Task: estimate the PBEsol on r²SCAN+rVV10 geometries result for a shorted capacitor of polar (Pca21) Hf0.5Zr0.5O2 (001) between Mo(110) electrodes (8 cation planes thick, ordered alloy, bcc Mo strained to fit the film, abrupt single-domain model, polarization counted from cubic fluorite, with W in place of all the outermost cations and 1 O added for each outermost cation at its top interface, polarized toward the top interface) (remark: not checked against measurements).
Answer: E⊥ in the film (normal to the film plane, negative if opposing P) -1.4 MV/cm

Task: estimate the B2GP-PLYP-D3(BJ)//ωB97X-D3(BJ) result for the gas-phase dissociative electron attachment e⁻ + SH(NEt2) → SH + NEt2⁻ (remark: not checked against measurements).
Answer: thermochemical onset at 0 K 1.76 eV

Q: What does r²SCAN+rVV10 give for h-BN-like Al0.75Sc0.25N with 8.33% Ga substitution on the cation sublattice, layers constrained to be planar (Al32Sc12Ga4N48 SQS supercell, one configuration, coherent with wurtzite (0001) at -1% biaxial strain)?
A: The average volume per cation is 20.13 Å^3, the unit-cell c/a ratio is 1.430 and the mean biaxial stress (tension positive) is -34.7 GPa.

Task: estimate the HSE06//r²SCAN+rVV10 result for α-cristobalite SiO2(101) featuring 4.9 non-geminal silanols per nm², after Cl-for-OH exchange of 3.7 per nm² (lateral cell area of 1.63 nm²).
Answer: Ev of the slab relative to E_vac -9.24 eV and lowest unoccupied state of the slab, referenced to the vacuum level -1.51 eV

Task: estimate the r²SCAN-D4//ωB97X-D3(BJ) result for the gas-phase dissociative electron attachment e⁻ + SnCl(NMe2) → SnCl + NMe2⁻ (remark: not checked against measurements).
Answer: thermochemical onset at 0 K 2.23 eV

Q: What does HSE06+rVV10 on r²SCAN+rVV10 geometries give for one Al atom on free-standing monolayer 1H-MoTe2 with one Te vacancy in the upper face (remark: not checked against measurements)?
A: The activation energy for passing through the sheet from above, starting from the landing site is 3.51 eV and the through-layer migration barrier for an atom landing on the lower face, relative to its landing site is 1.39 eV.

Q: What does PBEsol ΔSCF on r²SCAN+rVV10 geometries give for a C atom (bonded to 3 C and Ru; one of 2 alike) of intact adsorbed Ru(EtCp)2 on bare Mo(110) (coverage 0.89 per nm²) (remark: not checked against measurements; partly dissociated, with a bond stretched by over 18%)?
A: The core-level C 1s binding-energy shift (relative to C bonded to 3 C and Ru in gaseous Ru(EtCp)2, after adding the adsorbate-free surface's work function) is -0.81 eV.

Task: estimate the transition-state theory on r²SCAN-D4//PBE0-D3(BJ) result for the gas-phase reaction Ba(OtBu)2 → Ba(OH)(OtBu) + Me2C=CH2 (remark: not checked against measurements).
Answer: base-10 logarithm of the high-pressure limiting rate constant (in s⁻¹) at 200 °C -14.8, base-10 logarithm of the high-pressure limiting rate constant (in s⁻¹) at 300 °C -9.9 and base-10 logarithm of the high-pressure limiting rate constant (in s⁻¹) at 400 °C -6.5

Task: estimate the DFT-HSE06 result for a substitutional Mg impurity at the Si site in beta-silicon nitride (most stable geometry for each charge state) (remark: not checked against measurements).
Answer: acceptor ionization energy (-/0) 0.54 eV, pressure coefficient of the energy separation from the VBM up to the (0/-1) level -2 meV/GPa and ∂(E_CBM − ε(0/-1))/∂P 16 meV/GPa

Task: estimate the LAK on r²SCAN geometries result for an O atom (bonded to 4 Zn; 3.08 Å from the defect) at interstitial H (charge -1; as H on metal; nearest metals Zn at 1.6 Å, Zn at 1.8 Å, Zn at 1.9 Å, Zn at 3.3 Å and Zn at 3.4 Å) in amorphous Ga-Zn-O with Ga:Zn = 1:5 (remark: such values missed their lab check; a learned potential made the glass; usually not the lowest form at this charge).
Answer: C_Q(¹⁷O) 1.43 MHz

Task: estimate the optB88-vdW//rev-vdW-DF2 result for Al–I bond cleavage in Al(N(CH3)2)2I* to give Al(N(CH3)2)2* and I* on the Al-terminated (110) surface of Al3Ta (remark: the same calculation in rev-vdW-DF2 missed its lab check; the top lies below the separated reactants or products).
Answer: ETS − EIS, with the adsorbed reactant as initial state 0.45 eV and saddle-point energy with respect to the gaseous reactant -2.78 eV

Q: What does scalar-relativistic r²SCAN give for a free pair of neutral calcium and zirconium atoms (lowest-energy state found, with respect to the isolated atoms) (remark: not checked against measurements; r2SCAN's free Zr atom has a configuration that isn't the lowest in CCSD(T))?
A: The potential energy of interaction with the atoms 1.6 Å apart is 10.96 eV, the potential energy of interaction with the atoms 1.8 Å apart is 4.572 eV, the potential energy of interaction with the atoms 2 Å apart is 1.692 eV, the potential energy of interaction with the atoms 2.2 Å apart is 0.280 eV, the potential energy of interaction with the atoms 2.4 Å apart is -0.447 eV and the potential energy of interaction with the atoms 2.6 Å apart is -0.794 eV.

Q: What does DFT-r2SCAN give for orthorhombic SnPd2 (cell setting with b < a < c)?
A: The lattice parameter along the a axis is 5.699 Å, the lattice parameter b is 4.337 Å and the unit cell dimension c is 8.160 Å.
When it is measured, a = 5.662 Å (X-ray diffraction, on the paper's own axes).

Task: estimate the r²SCAN+rVV10 result for N2O on hydroxylated bixbyite In2O3(111) with 3.4 bridging OH per nm² (coverage 0.56 × 10¹⁴ cm⁻², molecular state).
Answer: E_def(surface) 0.02 eV, adsorbate strain energy (distortion/interaction analysis) 0.00 eV, interaction energy of the deformed adsorbate and surface -0.44 eV, Ec^nl contribution to E_ads -0.17 eV, change in zero-point energy upon adsorption 0.02 eV and highest adsorbate harmonic frequency 2353 1/cm

Q: What does DFT-r2SCAN give for a Zn atom (bonded to 4 O; 2.63 Å from the defect) at interstitial H (charge -1; as H on metal; nearest metals Zn at 1.7 Å, Zn at 1.8 Å, Zn at 2.4 Å, Zn at 2.6 Å and Zn at 2.6 Å) in amorphous mixed oxide of indium, gallium and zinc in the atomic proportions 1:1:4 (remark: not checked against measurements; a learned potential made the glass; usually not the lowest form at this charge; without the cell's charged background, about 0.2 eV higher per unit of positive charge; with the core hole its sign may differ)?
A: The Zn 1s BE shift (initial state only) vs. mean Zn BE of the defect-free film is -0.21 eV and the initial-state contribution to the Zn 1s binding energy shift, referenced to the same atom with no defect present is -0.06 eV.

Q: What does harmonic transition-state theory on RPBE//rev-vdW-DF2 give for CH3CH2C* → CH3CHC* + H* on the Si-terminated tetragonal MoSi2(112) surface?
A: The log10(kf/s⁻¹) at 200 °C is 1.4, the log10(kf/s⁻¹) at 300 °C is 3.5 and the log10(kf/s⁻¹) at 400 °C is 4.9.

Q: What does r²SCAN+rVV10 give for wurtzite AlN with Ca on 16.7% of the cation sites and Hf on 16.7% of the cation sites (stress-free, one quasi-random Al32Ca8Hf8N48 cell)?
A: The N effective coordination number is 3.5 and the average length of bonds to N is 1.945 Å.

Task: estimate the rev-vdW-DF2 result for C atom adsorbed on Ru(0001) at an O precoverage of 11.8 nm⁻² (simulation cell of 1.02 nm² in the surface plane) (remark: this method missed its lab check on clean surfaces).
Answer: formation energy relative to CH4(g) and H2(g) 2.78 eV and change in adsorption energy relative to the clean surface (positive = weaker binding) 1.67 eV

Q: What does ωB97M-V//ωB97X-D3(BJ) give for gas-phase PF3⁺ formation via e⁻ + W(CO)4(PF3) → W(CO)4 + PF3⁺ + 2e⁻ (remark: not checked against measurements)?
A: The thermochemical onset at 0 K is 13.17 eV.

Task: estimate the r²SCAN+rVV10 result for tetragonal (P42/nmc) HfO2 with La on 12.5% of the cation sites, Ce on 6.25% of the cation sites and compensating vacancies on 3.12% of the O sites (stress-free, one quasi-random Hf26La4Ce2O62 cell) (remark: the tetragonal cell is distorted, and is tetragonal only on average).
Answer: mean qB(La) 2.15 e, mean qB(Hf) 2.72 e, mean qB(Ce) 2.41 e and mean qB(O) -1.36 e

Q: What does scalar-relativistic r²SCAN give for a free pair of neutral vanadium and bismuth atoms (lowest unrestricted SCF solution located)?
A: The spin-squared expectation value ⟨S²⟩ at 1.3 Å is 6.10, the spin-squared expectation value ⟨S²⟩ at 1.4 Å is 6.08, the spin-squared expectation value ⟨S²⟩ at 1.5 Å is 6.12, the spin-squared expectation value ⟨S²⟩ at 1.6 Å is 6.13, the spin-squared expectation value ⟨S²⟩ at 1.8 Å is 6.18 and the spin-squared expectation value ⟨S²⟩ at 2 Å is 2.46.

Task: estimate the rev-vdW-DF2//r²SCAN+rVV10 result for SiCl4 on OH/H-terminated Si(100)-(2×1), one of each per dimer, with the OH groups all on one side of the dimer row (coverage 0.85 × 10¹⁴ cm⁻², molecular state) (remark: not checked against measurements).
Answer: adsorption energy, defined as E(adsorbate/surface) − E(surface) − E(free adsorbate) -0.34 eV

Task: estimate the DFT-r2SCAN result for oxygen interstitial (O_i) in low-density amorphous InGaZnO4, density 4.75 g/cc (peroxo site, q = 0 geometry: d(O–Ga) = 1.91 Å, d(O–In) = 2.21 Å, d(O′–Zn) = 2.06 Å, d(O′–In) = 2.22 Å) (remark: a learned potential made the glass; not checked against measurements, and a related check on crystals missed; a single hole may be bound too weakly; one site in one model; a lower form of another sort isn't counted).
Answer: U_eff 0.09 eV

Q: What does r²SCAN-D4//ωB97X-D3(BJ) give for the gas-phase dissociative ionization e⁻ + ZnEt2(OMe2) → ZnEt(OMe2)⁺ + C2H5 + 2 e⁻ (remark: not checked against measurements)?
A: The thermochemical onset at 0 K is 7.84 eV.

Q: What does a collision-limit estimate on ωB97M-V//PBE0-D3(BJ) give for the gas-phase reaction Cu(nacnac)(C2H4) → Cu(nacnac) + C2H4 (nacnac: N,N'-dimethyl-2,4-pentanediiminato) (remark: not checked against measurements)?
A: The log10 k∞ (s⁻¹), upper bound, 200 °C is 4.7, the log10 k∞ (s⁻¹), upper bound, 300 °C is 7.1 and the log10 k∞ (s⁻¹), upper bound, 400 °C is 8.8.

Task: estimate the HSE06 on r²SCAN+rVV10 geometries result for a freestanding (111)-oriented film of cubic ZrO2 (P-43m, 4 cation layers thick) (clean surface, symmetry-constrained) (remark: not checked against measurements; keeps its phase only while its symmetry is held).
Answer: surface energy σ (mean of both faces) 1.08 J/m^2, total energy relative to the bulk m-phase (P21/c) 505.9 meV per cation and abs(E_vac(top face) − E_vac(bottom face)) 0.06 eV

Q: What does r²SCAN+rVV10 give for PCl3 adsorbed on a bare NiSi(010) slab, Pnma convention with the shortest lattice constant along b (coverage 0.89 × 10¹⁴ cm⁻², molecular state) (remark: not checked against measurements; the thin slab distorts; the surface is metastable, as it has a lower form; at best metastable, as a reacted form is lower in r2SCAN+rVV10)?
A: The adsorption energy, defined as E(adsorbate/surface) − E(surface) − E(free adsorbate) is -2.41 eV.

Task: estimate the r²SCAN+rVV10 result for two Sc atoms substituting for Al, paired, at the 180° domain wall on (21-30) in wurtzite AlN (array of kinks spaced 2.5 cells apart on an IDB*, wall moves as the kinks move, defect of charge 0 with its members at (0.333, 0.667, 0) and (-0.667, 0.667, 0) of the non-polar parent cell, wall area 82 Å²/defect) (remark: not checked against measurements).
Answer: E_bind (defect–wall, positive when attractive) 0.070 eV and energy difference between the two domains (absolute value) 0.000 eV

Q: What does r²SCAN+rVV10 give for wurtzite GaN with B on 4.17% of the cation sites ((0001) film at +2% biaxial strain, one quasi-random Ga46B2N48 cell, single domain)?
A: The clamped-ion term e33^(0) is -0.79 C/m2, the e33^int is 1.78 C/m2 and the clamped-ion elastic stiffness constant c33 is 447 GPa.

Q: What does r²SCAN-D4//ωB97X-D3(BJ) give for an intermediate minimum on the potential energy surface for the gas-phase ligand exchange HfF4 + BH3 → HfHF3 + BH2F (spin multiplicity 1, containing both the breaking and the forming bonds) (remark: not checked against measurements)?
A: The enthalpy at 298 K with respect to the infinitely separated reactants is -75.0 kJ mol⁻¹.

Task: estimate the PBEsol ΔSCF on r²SCAN+rVV10 geometries result for an N atom (bonded to N and C, and to Hf of the surface) of intact adsorbed benzotriazole on amorphous HfO2 surface at a coverage of 6.7 OH per nm² (θ = 0.84 nm⁻²) (remark: its lab check passed, but had no case like this; one small patch, and a learned potential made the glass).
Answer: EB(N 1s) (adsorbate-free surface E_vac = 0, calibrated to one experimental line) 404.68 eV

Task: estimate the r²SCAN + Boltzmann transport with a constant mean free path result for orthorhombic ReYB4 [Pbam] (r2SCAN-optimized geometry with lattice parameters c < a < b) (remark: not checked against measurements).
Answer: transverse orbital magnetoresistance ratio averaged over three axes for field times mean free path of 100 T nm 2.7 %, transverse orbital magnetoresistance ratio averaged over three axes for field times mean free path of 1000 T nm 62 %, three-axis-averaged longitudinal orbital magnetoresistance at Bλ = 100 T·nm 1.0 % and three-axis-averaged longitudinal orbital magnetoresistance at Bλ = 1000 T·nm 18 %